Simulation summary

| crystal | symmetry | system | method | remark | result | expt. |
|---|---|---|---|---|---|---|
| TiV₃C₂ | P3m1 | - | SevenNet-0 (machine-learned potential) | without LO-TO splitting | ω_max(Γ) 587 cm^-1 | - |
| GaAl3N4 | Amm2 | -0.5% biaxial strain in the (001) plane | PBEsol | - | softest optical mode frequency at q = 0 (negative if unstable) 166.6 cm^-1; average lattice thermal conductivity at 300 K 126.5 W m-1 K-1; directionally averaged lattice thermal conductivity at 300 K without isotope scattering 132.2 W m-1 K-1 | - |
| W3Si4 | I4/mmm | - | HISS | - | calculated Eg 0.00 eV | - |
| Au₂CdSiSe₂Te₂ | Fmm2 | - | HSE06 | - | calculated minimum vertical band gap 0.326 eV | - |
| Cu₂Al | Fm-3m | - | r²SCAN | - | crystal density 5.728 g/cc; mean nearest-neighbor separation 2.439 Å; lattice parameter a 5.632 Å; average distance from the Cu site to its 4 nearest neighbors 2.439 Å | - |
| Ga3NAs2 | P3m1 | at 6 GPa | r²SCAN | - | electronic DOS in a window of about ±0.2 eV centered on the Fermi energy 0.075 states/eV per atom | - |
| HfNbTa₂C₄ | P2/m | - | rSCAN | doubtful: it includes the strain energy of another functional's geometry | formation energy -0.85 eV atom⁻¹ | - |
| La2FeAlO6 | I4/m | +1.5% biaxial strain in the (001) plane | HISS | not the ground state | calculated Eg 4.52 eV | - |
| TiRhCu | I4mm | - | MACE-MPA-0 (machine-learned potential) | without LO-TO splitting | ω_max(Γ) 242 cm^-1 | - |
| Y₂NiZnC | P4/mmm | - | MACE-MPA-0 (machine-learned potential) | - | Hill shear modulus 40.13 GPa; E_Hill 103.7 GPa; elastic modulus C11 136.1 GPa; elastic modulus C12 34.13 GPa; elastic modulus C13 48.63 GPa; elastic modulus C33 244.1 GPa | - |
| ordered Cd₀.₂₅Hg₀.₂₅Zn₀.₅Te | I-4 | - | r²SCAN | - | direction-averaged hole mass mh (harmonic mean) 0.168 m_0 | - |
| Li₂BaTiO₄ | I-42m | - | r²SCAN | - | lattice parameter a 5.440 Å; cell parameter along the c axis 7.185 Å; crystal density 4.110 g/cc; mean nearest-neighbor separation 1.994 Å | - |
| TiNi₅Al₄ | P4/mmm | - | r²SCAN | - | electronic DOS in a window of about ±0.2 eV centered on the Fermi energy 0.625 states/eV per atom | - |
| LaFeGe₃ | I4mm | -2.25% biaxial strain in the (001) plane | MS0 | - | average volume per atom 17.7 Å³ per atom | unstrained LaFeGe3 (I4mm): volume 19.01 Å³/atom (295 K, diffraction) |
| ZrNb₅ | C2/m | - | r²SCAN | - | crystal density 8.203 g/cc; mean nearest-neighbor separation 2.822 Å; lattice parameter a 10.10 Å; b-axis length 4.620 Å; cell parameter along the c axis 5.936 Å; interaxial angle β in the conventional cell 125.7 degrees | - |
| BaSrSi | F-43m | - | r²SCAN | - | average volume per atom 40.1 Å³ per atom | - |
| Ag2S | P212121 | - | HSE06 | - | calculated minimum vertical band gap 0.151 eV | Ag2S (P21/c): band gap 1.1 eV (approximate) |
| Mg₂ZnI₆ | C2/m | - | rVV10 | - | softest optical mode frequency at q = 0 (negative if unstable) 36.86 cm^-1 | - |
| Ca₃SeSi₂C | Cmmm | - | TPSS | - | calculated Eg 0.00 eV | - |
| Cd₂ZnS₂Te | I-4m2 | - | r²SCAN | - | average volume per atom 26.2 Å³ per atom | - |
| In₂Sc₃P₂N₃ | C2/m | - | r2SCAN+D3(BJ) | - | electronic DOS in a window of about ±0.4 eV centered on the Fermi energy 0.158 states/eV per atom | - |
| tantalum phosphide (TaP) | I4₁md | +0.8% biaxial strain in the (001) plane | r²SCAN | - | lattice parameter a 3.349 Å; cell parameter along the c axis 11.32 Å; crystal density 11.09 g/cc; mean nearest-neighbor separation 2.528 Å; shortest P nearest-neighbour distance 2.528 Å; maximum first-shell bond length around phosphorus 2.547 Å | unstrained TaP (I41md): density 11.1 g/cm³ (given as specific gravity); unstrained TaP (NbAs type, I41md): a = 3.319, c = 11.341 Å |
| MgSnGe₂O₄ | I4mm | - | rVV10 | doubtful: the cell and its end members may not have kept one structure | E_mix (ref. MgSn₃O₄ and MgGe₃O₄, both I4mm) 6.961 meV per atom | - |
| LaGaSe2 | P21 | at 4 GPa | HISS+SOC | - | calculated minimum vertical band gap 1.518 eV | - |
| TiWS₂Te₂ | P-6m2 | -2% uniaxial strain along [11-20] | r²SCAN | - | largest local magnetic moment (spin contribution) 0.099 μB | - |
| Zr₂CSi | Pmc2₁ | - | PBEsol | - | Debye temperature from elastic wave velocities 515.0 K | - |
| ordered AuAlSTe₀.₅Se₀.₅ | P1 | - | PET-OMAD-S (machine-learned potential) | - | Hill shear modulus 15.20 GPa; E_Hill 38.07 GPa; ν (Hill average) 0.252; longitudinal sound velocity vl (polycrystalline) 2.671 km s⁻¹; shear sound speed (polycrystalline) 1.538 km s⁻¹; Debye temperature from elastic wave velocities 178.2 K | - |
| MgAg₂SiSe₄ | I-42m | - | PET-OMat-S (machine-learned potential) | - | incompressibility 48 GPa | - |
| Y₂AsO₂ | I4/mmm | - | PBEsol | - | electronic DOS in a window of about ±0.2 eV centered on the Fermi energy 0.155 states/eV per atom; Hill shear modulus 32.19 GPa; E_Hill 85.45 GPa; elastic modulus C11 157.3 GPa; elastic modulus C12 73.42 GPa; elastic modulus C13 36.65 GPa | - |
| YMoO₃ | Pnma | +2.4% uniaxial strain along [001] | r2SCAN+D3(BJ)-ATM | not the ground state | largest local magnetic moment (spin contribution) 1.912 μB | - |
| Zr₂Cu₃In₂ | R-3m | on the lattice of Zr2Ir3In2 | HSE06 | - | electronic DOS in a window of about ±0.2 eV centered on the Fermi energy 0.537 states/eV per atom | - |
| MgSiAsP | I2₁2₁2₁ | - | PET-OMat-S (machine-learned potential) | - | Hill shear modulus 30.91 GPa; E_Hill 79.86 GPa; ν (Hill average) 0.292; longitudinal sound velocity vl (polycrystalline) 6.010 km s⁻¹; shear sound speed (polycrystalline) 3.258 km s⁻¹; Debye temperature from elastic wave velocities 383.0 K | - |